DFT results

| Crystal | Space group | expt. | Functional | Remark | E_f [eV/atom] |
|---|---|---|---|---|---|
| BaTiO₃ | Amm2 | BaTiO3 (P4mm): formation enthalpy -1660 kJ/mol, or -3.441 eV/atom (298 K, Barin's thermochemical tables) | DFT (PBE) | - | -3.10 |
| ScAlO₃ | I4/mcm | - | SevenNet-0+D3(BJ) (machine-learned potential) | - | -3.22 |
| PtPd₂NiSi₂ | P-4m2 | - | PET-OMat-S (machine-learned potential) | - | -0.57 |
| TiWMoAl | F-43m | - | DFT (PBE) | - | -0.13 |
| Sc₂In₂AlN₅ | R3m | - | r2SCAN+rVV10 | doubtful: it includes the strain energy of another functional's geometry | -1.16 |
| ordered Sn₀.₂₅Ge₀.₃₇₅Si₀.₃₇₅ | Cm | - | MACE-MPA-0 (machine-learned potential) | - | 0.07 |
| TiZrSi₂O₈ | I-4m2 | - | DFT (PBEsol) | - | -3.07 |
| HfNb₃N₄ | C2/m | - | PET-OMat-S (machine-learned potential) | - | -1.25 |